{"compound": "Ga4SeS3", "space_group": "P3m1", "method": "r2SCAN+rVV10 with independent particles and HSE06's gap", "electronic permittivity by independent particles": 6.40, "spread of the onset of absorption between polarisations [eV]": 1.06, "limiting solar efficiency of a film 500 nm thick [%]": 11.8, "absorption coefficient at 589 nm [per μm]": 0.00}
{"compound": "ZrAl3C3", "space_group": "P6_3/mmc", "method": "r2SCAN+rVV10", "magnetic moment [μB/atom]": 0.0}
{"compound": "SbTeI (antimony telluroiodide)", "space_group": "R3m", "method": "r2SCAN+D4", "formation energy [eV/atom]": -0.3, "experiment": "SbTeI (C2/m): formation enthalpy -55.9 kJ/mol (at 298 K, by electromotive force measurements)"}
{"compound": "Y5In2As", "space_group": "Amm2", "method": "DFT-r2SCAN", "volume [Å³/atom]": 28}
{"compound": "Na2Th2P3F", "space_group": "R3m", "method": "DFT-r2SCAN", "remark": "without LO-TO splitting", "highest zone-center phonon [cm-1]": 363}
{"compound": "cubic zinc telluride", "system": "carriers: holes", "method": "PBEsol, with the gap widened to HSE06's", "electronic permittivity with the gap widened to HSE06's": 7.5, "static permittivity with the gap widened to HSE06's": 10.2}
{"compound": "In2GaAlP4", "space_group": "I-42m", "method": "a fit to the RPA's screening (on r2SCAN's bands)", "inverse range of the screening [Å⁻¹]": 1.21}
{"compound": "NbO2(OCN)", "space_group": "P2_1", "method": "rev-vdW-DF2", "volume [Å³/atom]": 15}
{"compound": "defect chalcopyrite zinc gallium telluride", "space_group": "I-4", "system": "temperature: 300, bands: hse06, carriers: electrons, doping: 19", "method": "perturbation theory (r2SCAN)", "electronic permittivity, as AMSET was given it": 9.1}
{"compound": "Hf2N2S", "space_group": "P-3m1", "method": "r2SCAN+rVV10", "formation energy [eV/atom]": -2.0}
{"compound": "Rb2NiS2", "space_group": "Immm", "method": "DD-r2SCANH with spin-orbit coupling", "calculated band gap [eV]": 3.1}
{"compound": "BiOCl (bismuth oxychloride)", "space_group": "Pnma", "method": "r2SCAN+rVV10", "highest vibration at Γ, without the longitudinal shift [cm⁻¹]": 502, "frequency of the strongest Raman line [cm⁻¹]": 150, "scattering efficiency of the strongest Raman line above 50 cm⁻¹ [10⁻⁹ per cm and steradian]": 930.5, "scattering efficiency of all the Raman lines above 50 cm⁻¹, longitudinal ones aside [10⁻⁹ per cm and steradian]": 2885.2, "share of the strongest Raman line in the area of all above 50 cm⁻¹, longitudinal ones aside [%]": 32}
{"compound": "Mg2ThSiN4", "space_group": "I-42m", "method": "DFT-HSE06", "calculated band gap [eV]": 3.8}
{"compound": "YZrCo2Ge4", "space_group": "Immm", "method": "DFT-r2SCAN", "spin polarisation of the current, negative for the minority spin [%]": 0.0, "lowest plasma frequency of any direction [eV]": 2.29, "highest plasma frequency of any direction [eV]": 3.93, "resistivity times mean free path [10⁻¹⁶ Ω m²]": 22.7, "resistivity times mean free path, along the best axis [10⁻¹⁶ Ω m²]": 13.8, "resistivity times mean free path, along the worst axis [10⁻¹⁶ Ω m²]": 35.9}
{"compound": "LiCrSe2", "space_group": "Pnnm", "method": "DFT-r2SCAN", "calculated band gap [eV]": 0.0}
{"compound": "Cr2Ti3CN4", "space_group": "Immm", "method": "DFT-r2SCAN", "formation energy [eV/atom]": -1.3}
{"compound": "Sc2(CN2)3 (scandium carbodiimide)", "space_group": "R-3c", "method": "DFT-HSE06", "calculated least direct gap [eV]": 4.71}
{"compound": "Mg4Hg3Pb", "space_group": "Im-3m", "method": "anisotropic Eliashberg theory in PBEsol", "superconducting temperature by anisotropic Eliashberg theory [K]": 1.3}
{"compound": "LiMgIn", "space_group": "P3m1", "method": "DFT-r2SCAN", "density [g/cm³]": 3.91, "cohesive energy [eV/atom]": 2.12, "states at Fermi level [per eV per atom]": 0.246}
{"compound": "CdCN2 (cadmium cyanamide)", "space_group": "R-3m", "method": "DFT-r2SCAN", "electron effective mass [m_e]": 0.69}
{"compound": "SiIBr3", "space_group": "R3m", "method": "rev-vdW-DF2", "formation energy [eV/atom]": -0.6}
{"compound": "MnBr3 (manganese tribromide)", "space_group": "R3", "method": "r2SCAN+U+rVV10", "magnetic moment [μB/atom]": 1.0}
{"compound": "K2AgP", "space_group": "Cmcm", "method": "DFT-r2SCAN", "electronic permittivity": 5.96}
{"compound": "D03 Cu3Al", "method": "DFT-r2SCAN", "calculated band gap [eV]": 0.0}